According to GGA-PBEsol, Rb2HfBr6 (space group Fm-3m) has a ν (Hill average) of 0.273, a polycrystalline longitudinal elastic wave velocity v_l of 2.152 km/s, a transverse sound velocity v_t of the polycrystalline aggregate of 1.202 km/s and a Debye temperature derived from elastic moduli of 124.2 K.
At the r²SCAN level, Cd3Hg2SeTe4 (space group R3m) shows a density ρ of 6.481 g/cm³, a mean nearest-neighbour distance of 2.785 angstrom, a unit-cell parameter a of 4.588 angstrom, a length of lattice vector c of 55.99 angstrom and a mean distance d_avg of the 4 nearest atoms from the Hg site of 2.831 angstrom.
At the BEEF-vdW level, Mg3MnFe2Pt6 (space group Cmmm) (remark: not the ground state) shows a formation energy of -0.5 eV per atom.
According to r2SCAN+D3(BJ)-ATM, HgZnSeS (space group Cc) has an atomic volume of 24 A^3/atom.
At the r²SCAN level, BaAlBSnO6 (space group R3) shows a conduction-band effective mass of 0.48 m0.
At the PET-OMat-S (machine-learned potential) level, ScCu4In (space group F-43m) (+2.4% uniaxial deformation along [001]) (remark: without LO-TO splitting) shows a top zone-centre optical mode of 291 cm-1.
According to r2SCAN+SOC, SrHfN2 (space group P4/nmm) has a theoretical band-gap energy of 1.9 eV.
At the r2SCAN+SOC level, Ca3La3Rh3PdPt2 (space group C2) shows a DOS within ~0.4 eV of E_F of 0.353 states/eV per atom.
According to r²SCAN, KZrF5 (space group Immm) (-1.5% biaxial strain in the (001) plane) has a unit-cell parameter a of 4.125 angstrom, a lattice constant b of 7.305 angstrom, a length of lattice vector c of 9.127 angstrom, a density ρ of 2.720 g/cm³, a mean nearest-neighbour distance of 2.080 angstrom and a shortest bond length from Zr to its first coordination sphere of 1.973 angstrom.
According to SG4, CsMg4P2As (space group P4/mmm) has a lowest zone-center optical phonon frequency (negative if imaginary) of 37.76 cm-1.
According to GGA-PBEsol, Ba2LaRuO6 (space group R-3) (remark: not the ground state) has an atomic volume of 15 A^3/atom. In the lab, Ba2LaRuO6 (P-1) shows a volume of 15.59 Å³/atom (diffraction).
At the GGA-PBEsol level, SrRuP (space group P4/nmm) (remark: without LO-TO splitting) shows a top zone-centre optical mode of 370 cm-1.